Calculated properties

crystal	symmetry	system	functional	volume [Å3/atom]	experiment
orthorhombic MnFePtCo	Pmmm, #47	biaxially strained by +0.5% in the (100) plane	DFT-PBEsol	12.1	-
ScFe2	Fd-3m	-	MACE-MPA-0 (machine-learned potential)	14.3	volume = 14.53 Å³/atom (diffraction)
simple cubic Sb	-	at a pressure of 1.5 GPa	r²SCAN+rVV10	28.4	Sb (Pm-3m) at ambient pressure: volume = 31.55 Å³/atom (diffraction)
tetragonal SrNi2Ge2	I4/mmm, #139	uniaxially strained by +3% along [001]	PET-OMat-S (machine-learned potential)	18.3	-
orthorhombic Y2Sc2InGa2N7	Imm2, #44	biaxially strained by +2% in the (010) plane	DFT-PBEsol	12.1	-
monoclinic Hf2S3O	P21, #4	biaxially strained by -1.2% in the (001) plane	DFT-PBE	18.9	-
MgSnZn2O4	C2/m	-	SevenNet-0 (machine-learned potential)	12.2	-
orthorhombic Hf3SiO8	Immm, #71	-	PET-OMat-S (machine-learned potential)	11.5	-
B27 TiSi	-	uniaxially strained by +1.6% along [001]	MACE-MPA-0 (machine-learned potential)	14.8	-
tetragonal Pb2SnO4	P42/mbc, #135	biaxially strained by -2.4% in the (100) plane	CHGNet 0.3.0 (machine-learned potential)	18.4	-
tetragonal Pt5Rh3	I4/mmm, #139	biaxially strained by +1% in the (001) plane	DFT (LDA)	14.3	-
hexagonal MnFeGe	P63/mmc, #194	-	DFT (LDA)	11.4	-
trigonal Ga2NAs	P3m1, #156	uniaxially strained by +1% along [11-20]	MACE-MPA-0 (machine-learned potential)	17.4	-
InNbP2Cl2	P2/m	-	vdW-DF-C09	21.4	-
hcp Au	P63/mmc	-	DFT (LDA)	16.6	volume = 17.77 Å³/atom (diffraction)
monoclinic Al2Ga2P3As	Pm, #6	uniaxially strained by -1.6% along [100]	DFT-PBEsol	20.7	-
rhombohedral PbSiAs2	R3m, #160	biaxially strained by -0.75% in the (0001) plane	MACE-MPA-0+D3(BJ) (machine-learned potential)	26.9	-
orthorhombic CoSnH3	Cmcm, #63	at a pressure of 4 GPa	rVV10	10.1	-
orthorhombic In4PAs2Sb	Pmm2, #25	biaxially strained by -2.4% in the (001) plane	PET-OMat-S (machine-learned potential)	29.7	-
SiO2	P6422	-	non-SCC DFTB (tight binding)	13.0	volume = 13.23 Å³/atom (diffraction)
LaMn2Ge2	I4/mmm	spins alternating (110) planes	DFT-PBEsol	17.6	-
cubic RbBi2	Fd-3m, #227	-	DFT-PBEsol	36.1	-
GeSi3	P-4m2	+1% biaxial strain in the (100) plane	GFN1-xTB (tight binding)	22.9	-
hexagonal MoP	P-6m2, #187	-	DFT-PBEsol	14.2	volume = 14.35 Å³/atom (diffraction)